First-principles data

When BaCl2·2H2O (P2_1/c, #14) is calculated with r2SCAN, the calculated band gap is 6.10 eV.
When ZnCoF4 (P2_1/c, #14) is calculated with r²SCAN+U, the calculated band gap is 3.73 eV.
We ran r2SCAN on YbCuAl2 (R-3m, #166) and found that its calculated band gap is 0.00 eV.
When EuIBr (Pnma) is calculated with r²SCAN+rVV10, the calculated band gap is 1.06 eV.
When SmZrF7 (P2_1, #4) is calculated with r2SCAN (remark: 4f levels left out), the calculated band gap is 6.92 eV.
When Li2C6H4O8S2·2H2O (P-1) is calculated with r²SCAN+rVV10, the calculated band gap is 3.37 eV.
We ran r²SCAN+rVV10 on Sr2CuO2Br2 (I4/mmm, #139) and found that its calculated band gap is 0.57 eV.
When Cu2MgSnSe4 (copper magnesium tin selenide) (P-42m, #111) is calculated with r2SCAN, the calculated band gap is 0.00 eV.
We ran r²SCAN+U on GaCr(BO3)2 (R-3, #148) and found that its calculated band gap is 3.53 eV.
We ran r2SCAN on Ni2B (I4/mcm) and found that its calculated band gap is 0.00 eV. Measurements on it find a band gap of 0 eV (metallic, no gap).
When CdSe2O5 (C2/c, #15) is calculated with r2SCAN, the calculated band gap is 3.58 eV.
We ran r²SCAN+rVV10 on Ta2Se (P4/nmm) and found that its calculated band gap is 0.00 eV. When it is measured, the band gap is 0 eV (a metal, no gap).